First-principles data

DFT (PBEsol) predicts that Cd₂ZrO₄ (cadmium zirconium oxide) [Pbam] has an energy of formation of -2.06 eV/atom. SevenNet-l3i5 (machine-learned potential) gives Ti3Ge [Pm-3n] a bulk modulus of 135 GPa. DFT (r2SCAN) predicts that Ti2AlO [P63/mmc] has a volume of 12.8 Å³/atom. SevenNet-l3i5 (machine-learned potential) gives BN [F-43m] (+2.25% shear strain between [110] and [001]) a lowest optical phonon at the zone centre (negative if imaginary) of 778.4 cm⁻¹. DFT (r2SCAN) gives LaLiSTe [R-3m] (ε_biax = -0.75% in the (10-10) plane) a calculated smallest direct gap of 2.794 eV. MACE-MPA-0 (machine-learned potential) predicts that Sr2InSbO6 [C2/m] has an energy of formation of -2.32 eV/atom. DFT (r2SCAN) predicts that t-zirconia (uniaxially strained by -1% along [001]) (remark: without LO-TO splitting) has a top optical phonon of 659 cm-1. Experiment gives unstrained ZrO2 (tetragonal, P42/nmc) a highest zone-centre phonon of 648 cm⁻¹ (powder, Raman spectroscopy). optB88-vdW predicts that Pt₂S₂SeTe [Pm] (shear strain of +0.75% between the [010] and [100] directions) has a density of states within about 0.2 eV of the Fermi level of 0.191 states/eV per atom, an energy relative to the unstrained cell of 0.102 meV/atom and a shear stress of 0.202 GPa. DFT (PBEsol) predicts that Ca₈SnGeP₂ [I4/mmm] (at a pressure of 2 GPa) has a volume of 27.6 Å³/atom. DFT (PBEsol) gives Ti₄Fe intermetallic [I4/m] a volume of 14.8 Å³/atom. DFT-LDA predicts that Ta₃MoSi₂ (tantalum molybdenum silicide) [Cmmm] has a density of states within about 0.2 eV of the Fermi level of 0.629 states/eV per atom. DFT (r2SCAN) gives Rb₂AuCuSe₂ (rubidium gold copper selenide) [C2/m] (uniaxially strained by +2% along [001]) a lowest optical phonon at the zone centre (negative if imaginary) of 24.29 cm⁻¹, a mean electronic relative permittivity of 4.340 and a long-wavelength refractive index (mean over directions) of 2.083. DFT (PBEsol) predicts that Zr5Al [Cmmm] (remark: doubtful: the average over energy may be far from the value at the Fermi level itself, and can even change the other way) has a density of states within about 0.2 eV of the Fermi level of 1.080 states/eV per atom. rev-vdW-DF2 predicts that L12 Ni₃Sn has a density of states within about 0.2 eV of the Fermi level of 0.720 states/eV per atom and a mean Fermi velocity of 1.468 10⁵ m/s. DFT-LDA predicts that cubic calcium metasilicate perovskite (under uniaxial strain of +2% in the [001] direction, other dimensions fixed) (remark: without LO-TO splitting) has a top optical phonon of 754 cm-1. PET-OMat-S (machine-learned potential) gives CdHg3S3Te [Pmn21] a transverse speed of sound in a polycrystal of 1.479 km/s and an elastic Debye temperature of 161.1 K. r2SCAN+D3(BJ) predicts that Cs₂NaRhI₄Br₂ [C2/m] (in the Rb₂NaRhI₄Br₂ lattice) (remark: without LO-TO splitting) has a top optical phonon of 245 cm-1. DFT (r2SCAN) predicts that Pt2CoAl3 [P4/mmm] (-1.5% uniaxial strain along [110]) has a lowest optical phonon at the zone centre (negative if imaginary) of 50.39 cm⁻¹. r2SCAN+D3(BJ)+SOC predicts that Cs₂AgRhCl₆ (cesium silver rhodium chloride) [P-3m1] (remark: doubtful) has a mean electron mass of 1.52 m_e. HSE06+D3(BJ) gives Hf₂TaSe₃Te₃ [P3m1] a calculated band gap of 0.00 eV. MACE-MPA-0 (machine-learned potential) predicts that GaAl₅N₅P [P3m1] (ε_biax = +3% in the (0001) plane) has a volume of 12.4 Å³/atom. optB88-vdW gives AuCu₂Zn intermetallic [P4/mmm] (remark: without LO-TO splitting) a top optical phonon of 219 cm-1. DFT (PBEsol) gives HfNiAl₅ intermetallic [P4/mmm] a phonon-limited resistivity at 300 K of 18.2 μΩ cm. DFT (r2SCAN) gives yttrium orthoaluminate (YAlO₃) [Pnma] (at a pressure of 9 GPa) a calculated smallest direct gap of 6.304 eV.